Calculated properties

211 MAX phase Ti₂AlC | PBEsol+DMFT | long-time d-shell moment in the paramagnet (maximum over sites) 0.063 μ_B | largest instantaneous d-shell magnetic moment 1.553 μ_B | mass enhancement factor 1.103
Au₃Pd (space group I4/mmm), cell parameters taken from Au₃Cu | DFT (PBEsol) | C33 262.3 GPa | C44 65.57 GPa | Hill-averaged Poisson ratio 0.405 | vL (polycrystal) 3.945 km/s | transverse sound velocity vt of the polycrystalline aggregate 1.579 km/s | Debye temperature (elastic) 212.5 K
Se₂S (space group P1), under biaxial strain of -1.2% in the (001) plane | N12-SX | electron band mass 0.49 mₑ
hcp ruthenium metal (space group P6₃/mmc), -0.75% axial strain in the [112̄0] direction | DFT (LDA) | calculated electronic band gap 0.00 eV [measured: unstrained Ru (P63/mmc): band gap = 0 eV (a metal, no gap)]
WCrOs (space group Imma) | DFT (PBEsol) | V/N 13.8 Å3/atom
VZrPt2S8 (space group P3m1) | r²SCAN+D3(BJ) | crystallographic density Dx 5.658 g/cm^3 | ⟨dNN⟩ 2.428 Å | lattice parameter a 3.528 Å | cell parameter along the c axis 21.48 Å | average Zr-site bond length (6 nearest neighbors) 2.533 Å
C10H6Cl2AuI4N2 (space group P-1) | r²SCAN+D3(BJ) (remark: doubtful: the cells may be in different spin or electronic states, so their differences needn't come from the stated change) | calculated electronic band gap 0.00 eV
BaLuTe2F (space group P4/mmm) | WC | C33 140.0 GPa | C44 19.40 GPa | Hill-averaged Poisson ratio 0.257 | vL (polycrystal) 3.825 km/s | transverse sound velocity vt of the polycrystalline aggregate 2.188 km/s | Debye temperature (elastic) 233.5 K
Nb₂VSi₂ (space group P4/mbm) | DFT (r2SCAN) (remark: doubtful: two programs disagree under PBEsol) | absorption index k at 589 nm 3.028
WSnPtS6 (space group P3m1), on the lattice of VSnPtS6 | r²SCAN+rVV10 | electronic density of states near the Fermi level (within about 0.2 eV) 0.178 states/eV per atom
C18H12Br4 (space group P-1), -1.2% biaxial strain in the (001) plane | HSE06+D3 | lattice parameter a 7.244 Å | b lattice parameter 7.445 Å | cell parameter along the c axis 9.010 Å | crystallographic density Dx 2.071 g/cm^3 | ⟨dNN⟩ 1.232 Å | d_min(H–first shell) 1.080 Å
Sc₂GeO₅ (space group C2/c), -2% axial strain in the [010] direction | SG4 (remark: doubtful) | hole conductivity effective mass (directional harmonic mean) 2.872 mₑ
CB₄Cl₆O (space group R3m) | B1WC | calculated minimum direct energy gap 5.436 eV
Sc₆AlGaO (space group I4̄m2) | SevenNet-0 (machine-learned potential) | V/N 18.5 Å3/atom
MnZn₃Te₂Se₂ (space group Cmm2) | DFT (PBEsol) (remark: not the ground state) | ΔHf -0.37 eV per atom
C₄H₁₄Br₂CoN₂O₆ (space group P2₁/c) | HISS | V/N 11.7 Å3/atom
Cr₃Al₄In₄ (space group Cm) | DFT (r2SCAN) (remark: not the ground state) | net magnetic moment μ 0.87 μB/atom
MoPd₂Cu (space group I4/mmm) | MACE-MPA-0 (machine-learned potential) | V/N 14.5 Å3/atom
PdCu₂Sn₄ (space group C2/m) | optPBE-vdW | electronic density of states near the Fermi level (within about 0.2 eV) 0.355 states/eV per atom
Ta₆PdSn (space group P3) | PET-OMAD-S (machine-learned potential) | ΔHf -0.11 eV per atom
CoAl₂ (space group Fddd) | DFT (r2SCAN) | electronic density of states near the Fermi level (within about 0.4 eV) 0.611 states/eV per atom
ordered Ge₀.₅Si₀.₅O₂ (space group I4₁md), under biaxial strain of +1.5% in the (001) plane | DFT (r2SCAN) | elastic strain energy 5.247 meV per atom | avg. in-plane stress (+ = tension) 6.298 GPa
LaYTi₂O₆ (space group P4/mmm), cell parameters taken from LaYSc₂O₆ | vdW-DF-cx | electronic density of states near the Fermi level (within about 0.2 eV) 0.478 states/eV per atom
Ba₈InN₄ (space group R3̄m) | BLYP | ΔHf -0.64 eV per atom
Y₂BiS₂ (space group I4/mmm) | revTPSS | electronic density of states near the Fermi level (within about 0.2 eV) 0.430 states/eV per atom
Hf₃MnPd₁₂ (space group P4/mmm) | HISS | electronic density of states near the Fermi level (within about 0.4 eV) 0.169 states/eV per atom | spin polarisation in the vicinity of the Fermi level 0.71 % | maximum atom-resolved spin moment 4.624 μ_B
CuZn₂P₂O₈ (space group P1̄), under biaxial strain of -3.6% in the (100) plane, other dimensions fixed | DFT (r2SCAN) | net magnetic moment μ 0.08 μB/atom
Hf₂SnS₅Se (space group P3m1), under biaxial strain of +3% in the (0001) plane | r²SCAN+D3(BJ) | V/N 23.9 Å3/atom
Co₄FeVS₈ (space group R3m) | DFT (r2SCAN) | electronic density of states near the Fermi level (within about 0.4 eV) 0.691 states/eV per atom
HfTi₂Se₆ (space group P3̄1m), P3̄1m chemical order, 33% hetero-pairs | HSE06+D3(BJ) (remark: doubtful) | calculated electronic band gap 0.35 eV
Nb₂Sn₃S₆Se₄ (space group P3m1) | hybrid DFT (HSE06) | calculated electronic band gap 0.00 eV
LaPd₃B (space group Pm3̄m), cell parameters taken from EuPd₃B | DFT (PBEsol) | ⟨dNN⟩ 2.325 Å | average La-site bond length (12 nearest neighbors) 3.037 Å